Calculated properties

[PET-MAD-S 1.6 (machine-learned potential)] Cu2O (Pn-3m), +2.4% biaxial strain in the (110) plane: lowest optical phonon at the zone centre (negative if imaginary) = 58.32 cm⁻¹
[PBE+D3(BJ)] Ti2Pt3Se10 (P-3m1, trigonal), (0001) biaxial strain, ε = +1.2%: energy relative to the unstrained cell = 2.874 meV/atom, mean in-plane stress, positive in tension = 1.872 GPa
[rev-vdW-DF2] Ge2InSbTe5 (R3m, rhombohedral): volume = 30.1 Å³/atom
[DFT-PBE] ordered InAs0.5Sb0.5 (P-4m2, tetragonal): volume = 33.0 Å³/atom
[DFT-PBEsol] VFeC (P3m1), at 2 GPa: density of states within about 0.2 eV of the Fermi level = 1.029 states/eV per atom, mean Fermi velocity = 2.232 10⁵ m/s, spin polarisation near the Fermi level = -0.06 %, largest spin moment on one atom = 0.714 μB
[DFT (r2SCAN)] HfZr2NbO8 (P-4m2) (remark: doubtful): density of states within about 0.4 eV of the Fermi level = 0.251 states/eV per atom
[GFN1-xTB (tight binding)] Mo3ReS8 (Pmm2, orthorhombic), ε_[100] = -1.5%, uniaxial (remark: doubtful: it relaxed to a cell whose proportions differ from the given one's by over 8%): volume = 17.6 Å³/atom
[DFT-PBEsol] Ti2CrPt (Fm-3m, cubic): energy of formation = -0.54 eV/atom
[optB88-vdW] La2NiSiO6 (P4/mmm, tetragonal) (remark: not the ground state): theoretical band gap = 0.00 eV
[DFT-PBEsol] cubic perovskite BaRuO3 (Pm-3m), at 6 GPa: net moment = 0.21 μB/atom; vs experiment: BaRuO3 (3C cubic perovskite, Pm-3m) at ambient pressure: saturation moment per atom 0.16 μB
[DFT (LDA)] Hf3ZrO8 (P-4m2), +1.6% biaxial strain in the (110) plane, other dimensions held (remark: doubtful): hole mass (harmonic mean over directions) = 1.579 m_e
[DFT-PBE] germanium selenide, freestanding sheet, +6% in-plane biaxial strain: energy relative to the unstrained cell = 36.90 meV/atom, mean in-plane stress, positive in tension = 1.954 N/m
[rVV10] ZnSiSe3 (Cm), at 0.5 GPa: volume = 24.1 Å³/atom
[DFT-PBEsol] Mg2CdZnO4 (P4mm), +1.6% uniaxial strain along [110]: lattice constant a = 3.125 Å, lattice constant c = 8.732 Å, density = 5.657 g/cm³, mean distance to the nearest neighbour = 2.088 Å, shortest distance from O to its first shell of neighbours = 2.028 Å, longest distance from O to its first shell of neighbours = 2.364 Å
[DFT (r2SCAN)] NbMo3C2N2 (P3m1, trigonal), (0001) in-plane biaxial strain of +3.6%, no out-of-plane cell relaxation: mean distance to the nearest neighbour = 2.215 Å, shortest distance from Mo to its first shell of neighbours = 2.183 Å, longest distance from Mo to its first shell of neighbours = 2.308 Å
[SevenNet-l3i5+D3(BJ) (machine-learned potential)] scandium aluminate (R3c, rhombohedral), ε_[0001] = -3.6%, uniaxial: energy relative to the unstrained cell = 8.124 meV/atom, uniaxial stress, positive in tension = -7.144 GPa
[DFT-PBEsol] Sr2HfTaO6 (P4/mmm, tetragonal): lowest optical phonon at the zone centre (negative if imaginary) = -132.1 cm⁻¹
[optB88-vdW] ScGa2N3 (P3m1, trigonal): theoretical smallest direct gap = 2.405 eV
[DFT-PBEsol] YSc2GaN4 (R3m, rhombohedral): mean electron mass = 0.32 m_e
[DFT (r2SCAN)] BaSnHf2O6 (P4/mmm, tetragonal) (remark: doubtful): hole mass (harmonic mean over directions) = 0.863 m_e
[DFT-PBEsol] ordered GeS0.5Se0.5 (R-3m, rhombohedral), at 2 GPa: lattice constant a = 3.821 Å, lattice constant c = 18.69 Å, density = 5.401 g/cm³, mean distance to the nearest neighbour = 2.681 Å, shortest distance from Se to its first shell of neighbours = 2.742 Å, longest distance from Se to its first shell of neighbours = 2.742 Å
[DFT-PBEsol] Li2AgSbBr6 (Fm-3m, cubic): mean electron mass = 0.26 m_e
[TPSS] BiSbTe3, freestanding sheet, in-plane uniaxial ε = -1.5%, ⊥ shortest lattice translation: ionization energy = 5.10 eV
[DFT (LDA)] ordered W0.5Mo0.5SSe (P3m1, trigonal), ε_[11-20] = +2%, uniaxial: theoretical band gap = 0.64 eV; vs experiment: W0.5Mo0.5SSe (alloy, P63/mmc): optical gap 1.74 eV (nanostructure, UV-Vis absorbance)